{"compound": "Sr₂Ag₂PAs", "space_group": "P-6m2", "system": "under an applied pressure of 4 GPa", "method": "GGA-PBEsol", "remark": "doubtful: the gap is so narrow that the bands may be crossed or inverted", "computed Eg (direct) [eV]": 0.134}
{"compound": "Na₄H₂O₂BrCl", "space_group": "Pm", "system": "under uniaxial strain of -2% in the [010] direction", "method": "HSE", "computed Eg (direct) [eV]": 4.761, "energy difference ΔE with respect to the unstrained lattice [meV atom⁻¹]": 1.227, "applied uniaxial stress (σ > 0 for tension) [GPa]": -1.229}
{"compound": "MgCd₂ZnSe₄", "space_group": "P-42m", "method": "revM11", "computed Eg (direct) [eV]": 6.377}
{"compound": "barium hexafluorosilicate (BaSiF₆)", "space_group": "R-3m", "system": "under uniaxial strain of +3% in the [0001] direction", "method": "r²SCAN", "computed Eg (direct) [eV]": 8.601}
{"compound": "MgZn₃Se₂Te₂", "space_group": "P3m1", "system": "-3.6% biaxial strain parallel to (0001), zero out-of-plane strain", "method": "GW (G₀W₀@r2SCAN)", "computed Eg (direct) [eV]": 2.117}
{"compound": "KAuSe₂", "space_group": "P4/mbm", "method": "HSE", "computed Eg (direct) [eV]": 2.039}
{"compound": "calcium thioaluminate (CaAl₂S₄)", "space_group": "R-3m", "system": "+4.5% [1-100]/[0001] shear strain", "experimental value": "unstrained CaAl2S4 (Fddd): band gap = 4.63 eV (single crystal, 300 K, optical energy gap)", "method": "HSE06+D3", "computed Eg (direct) [eV]": 2.770, "energy difference ΔE with respect to the unstrained lattice [meV atom⁻¹]": 1.544, "τ_shear [GPa]": 0.509}
{"compound": "RbNa₂NbO₄", "space_group": "I-42m", "method": "GGA-PBEsol", "computed Eg (direct) [eV]": 4.254}
{"compound": "delafossite YCuO₂", "space_group": "R-3m", "method": "LDA+U", "computed Eg (direct) [eV]": 3.363}
{"compound": "Ga3AlN3Sb", "space_group": "Cm", "system": "+2.4% biaxial strain in the (001) plane, other dimensions held", "method": "HSE", "remark": "doubtful", "computed Eg (direct) [eV]": 0.602}
{"compound": "Sc₂Si₂Se₇", "space_group": "C2/m", "method": "HSE", "computed Eg (direct) [eV]": 1.804}
{"compound": "ullmannite-type IrSbS", "method": "mTASK", "computed Eg (direct) [eV]": 2.141}